DFT results

Q: What does hybrid DFT (HSE06) give for InBiS2 (C2/c)?
A: The calculated bandgap is 0.00 eV.

Task: estimate the DFT (r2SCAN) result for TiMnO3 (R3c).
Answer: cell parameter a 5.176 angstrom, lattice parameter c 13.81 angstrom, crystal density 4.690 g/cm³, average nearest-neighbor distance 1.916 angstrom, shortest O–neighbor distance in the first coordination shell 1.871 angstrom and distance from O to its farthest first-shell neighbor 2.245 angstrom
In the lab, it shows a = 5.205, c = 13.7 Å (LiNbO3 structure (MnTiO3 II)) and a density of 4.68 g/cm³ (LiNbO3 structure (MnTiO3-II)).

Q: What does DFT (r2SCAN) give for FeNi9Zn2 (P4/mmm) (at a pressure of 7.5 GPa)?
A: The DOS near EF (about ±0.4 eV) is 0.724 states/eV per atom, the spin polarization near EF is -49.33 % and the maximum spin magnetic moment on a single atom is 3.073 μB.

Q: What does hybrid DFT (HSE06) give for CaTaNO2 (Imma)?
A: The calculated bandgap is 1.52 eV.
In experiments on CaTaNO2 (perovskite, Pnma), the optical gap is 2.4 eV (powder, from absorption onset wavelength, diffuse reflectance).

Q: What does DFT (r2SCAN) give for In3Al2As5 (C2/m)?
A: The average volume per atom is 21.1 A^3/atom.

Task: estimate the DFT (LDA) result for CO2 (carbon dioxide) (P4_2/mnm) (at a pressure of 4 GPa).
Answer: average volume per atom 10.5 A^3/atom
When CO2 (Pa-3) at ambient pressure is measured, the volume is 14.82 Å³/atom (150 K, diffraction).

Q: What does DFT (r2SCAN) give for LaRu2GeSi (I4mm) (+1.5% biaxial strain in the (001) plane)?
A: The average volume per atom is 18.6 A^3/atom.

Task: estimate the WC result for MgHgZn3Te5 (Imm2).
Answer: calculated minimum direct band gap 1.038 eV

Q: What does SevenNet-0 (machine-learned potential) give for SnMg2F6 (P-62m)?
A: The ΔEf is -2.96 eV/atom.

Q: What does PET-OMat-S (machine-learned potential) give for MgMnRh2 (R-3m)?
A: The incompressibility is 140 GPa.

Task: estimate the DFT (PBEsol) result for PtCu2Al4 (C2/m).
Answer: DOS near EF (about ±0.2 eV) 0.365 states/eV per atom

Q: What does DFT (r2SCAN) give for InPd6Te (P4/mmm)?
A: The ΔEf is -0.35 eV/atom.

Q: What does DFT (PBEsol) give for AgLiIn2Te4 (P1)?
A: The average volume per atom is 32.6 A^3/atom.

Task: estimate the AM05 result for Y2ZnIn (Fm-3m).
Answer: DOS near EF (about ±0.2 eV) 0.734 states/eV per atom and average Fermi velocity 3.166 10⁵ m/s

Task: estimate the r2SCAN+D3(BJ) result for CTe2 (P42/mnm).
Answer: calculated bandgap 0.88 eV

Task: estimate the MACE-MPA-0+D3(BJ) (machine-learned potential) result for HgCd4Se2Te3 (R3m).
Answer: ΔEf -0.37 eV/atom

Task: estimate the optB88-vdW result for Ca2Cu5Al2 (P4/mmm).
Answer: calculated bandgap 0.00 eV

Task: estimate the PET-OMat-S (machine-learned potential) result for NiAu4Cu3 (Pmmm).
Answer: VRH shear modulus G 27.76 GPa, VRH Young's modulus 78.29 GPa, νH 0.410, speed of sound (longitudinal, polycrystalline) 3.527 km s⁻¹, aggregate shear-wave velocity VS 1.378 km s⁻¹ and Debye temperature from elastic constants 189.7 K

Task: estimate the PET-OMAD-S (machine-learned potential) result for Ti4ZrSe10 (P-3m1) (remark: doubtful: it includes the strain energy of another functional's geometry).
Answer: ΔEf -1.17 eV/atom

Task: estimate the DFT (LDA) result for IrAlCoCu (P3m1).
Answer: ΔEf -0.09 eV/atom

Q: What does SevenNet-0 (machine-learned potential) give for Ta6AlGa (P-4m2)?
A: The frequency of the lowest Γ-point optical mode (negative values denote imaginary frequencies) is 54.92 cm⁻¹.

Task: estimate the DFT (PBEsol) result for Ba3MoO6 (C2/m).
Answer: calculated minimum direct band gap 2.433 eV

Task: estimate the DFT (r2SCAN) result for Ni4Ag3 (I4/mmm) (remark: without LO-TO splitting).
Answer: highest-frequency Γ mode without LO–TO splitting 260 cm⁻¹

Task: estimate the DFT (PBEsol) result for GdYAs2 (R-3m).
Answer: magnetic moment per atom 1.74 μ_B/atom

Q: What does DFT (r2SCAN) give for Na3P (trisodium phosphide) (Pm-3m)?
A: The calculated minimum direct band gap is 0.790 eV.

Q: What does optB88-vdW give for Sc4ZrCd5 (P4/mmm)?
A: The DOS near EF (about ±0.2 eV) is 1.121 states/eV per atom.

Task: estimate the PET-OMat-S (machine-learned potential) result for Rh2AlInO8 (P-1).
Answer: frequency of the lowest Γ-point optical mode (negative values denote imaginary frequencies) 121.2 cm⁻¹

Q: What does hybrid DFT (HSE06) give for Ni2CrTaO6 (R3)?
A: The maximum spin magnetic moment on a single atom is 2.576 μB.

Q: What does HSE06@PBE give for AlBN2 (P-4m2)?
A: The calculated minimum direct band gap is 4.491 eV.

Q: What does MACE-MPA-0 (machine-learned potential) give for Zr4SnC2Se (P-6m2)?
A: The incompressibility is 147 GPa.

Task: estimate the PET-OMat-S (machine-learned potential) result for Ca2NiN2 (C2/m).
Answer: ΔEf -0.64 eV/atom

Q: What does DFT (r2SCAN) give for Hf4ZrTiN4O6 (Cm) (at a pressure of 2 GPa)?
A: The calculated minimum direct band gap is 2.794 eV.